Compound & Symmetry & System & Method & Remark & Result & observed \\
\hline
Ga₂Si₂O₇ & No. 227 & cell parameters taken from In₂Si₂O₇ & r2SCAN0+SOC & - & computed energy band gap 3.76 eV & - \\
CsCl-type FeV & - & biaxial ε∥ = -2%, (001) plane & DFT (LDA) & - & volume per atom 11.0 A^3/atom & unstrained FeV (Pm-3m): volume 12.32 Å³/atom (diffraction) \\
SrHgCu₂As₂ & No. 164 & - & DFT (r2SCAN) & - & D_calc 7.802 g/cm^3; nearest-neighbor distance averaged over all atoms 2.641 Å; lattice parameter a 4.195 Å; unit-cell edge length c 7.891 Å; ⟨dNN⟩ (Hg site, 12-fold coordination) 2.970 Å & - \\
chalcopyrite CGSe & - & -1.6% uniaxial deformation along [100] & DFT (r2SCAN) & without LO-TO splitting & maximum zone-center phonon frequency (no LO-TO splitting) 247 1/cm & unstrained CuGaSe2 (I-42d): highest zone-centre phonon 257 cm⁻¹ (polarised infrared reflectivity) \\
Ti₆PdSb & No. 200 & - & DFT (LDA) & - & electronic density of states near the Fermi level (within about 0.2 eV) 1.029 states/eV per atom & - \\
Cr₂InGaO₈ & No. 44 & - & HISS & - & volume per atom 10.1 A^3/atom & - \\
Cr5Al4Si & P4/mmm & - & DFT-PBEsol & - & D_calc 5.035 g/cm^3; nearest-neighbor distance averaged over all atoms 2.557 Å; lattice parameter a 2.991 Å; unit-cell edge length c 14.60 Å; mean distance between the Cr site and its first-shell neighbors 2.652 Å & - \\
KICl₂ (potassium iododichloride) & No. 166 & - & LDA (VWN) & - & electron effective mass m* 0.84 m_e & - \\